Crystal, Space group, Case, measured, Functional, Atomic volume [Å³ per atom]
ordered K0.5Na0.5PbBr3, "R3, #146", +1.6% [1-100] uniaxial strain, -, DFT-r2SCAN, 36
Ti3Ru, "Immm, #71", -, -, PET-MAD-S 1.6 (machine-learned potential), 16
ordered ZnS0.75Se0.25, "Amm2, #38", -, -, Stillinger-Weber (force field), 21
Ca2AgY, P4mm, -, -, DFT-r2SCAN, 32
Ni6Zn2N, "Fm-3m, #225", -, -, DFT-PBEsol, 10
Ag2InO4, "I4_1/a, #88", -, -, DFT-PBEsol, 12
Ni3In2Ag, P6/mmm, -, -, DFT-r2SCAN, 17
CdAlAsSe, "R3m, #160", -, -, DFT-r2SCAN, 25
VW3, P4/mmm, -, -, HSE12, 15
HgAlSeI, "P3m1, #156", -, -, DFT-r2SCAN, 33
Au2Cu, "P4/nmm, #129", -, -, DFT-r2SCAN, 16
ε-Ag3Sn, "Pmmn, #59", -1.5% [010] uniaxial strain, unstrained Ag3Sn (Pmmn): volume 18.49 Å³/atom (diffraction), PET-MAD-S 1.6 (machine-learned potential), 19
SrAg2GaGe, Imm2, -, -, DFT-r2SCAN, 22
ordered Sn0.5Si0.5O2, "P6_3, #173", -, -, DFT-HSE06, 20
ZnO, P3m1, -, ZnO (P63mc): volume 11.80 Å³/atom (diffraction), DFT-r2SCAN, 12
ordered Si1.5Sn0.25Ge0.25C, "Cm, #8", -, -, PET-MAD-S 1.6 (machine-learned potential), 15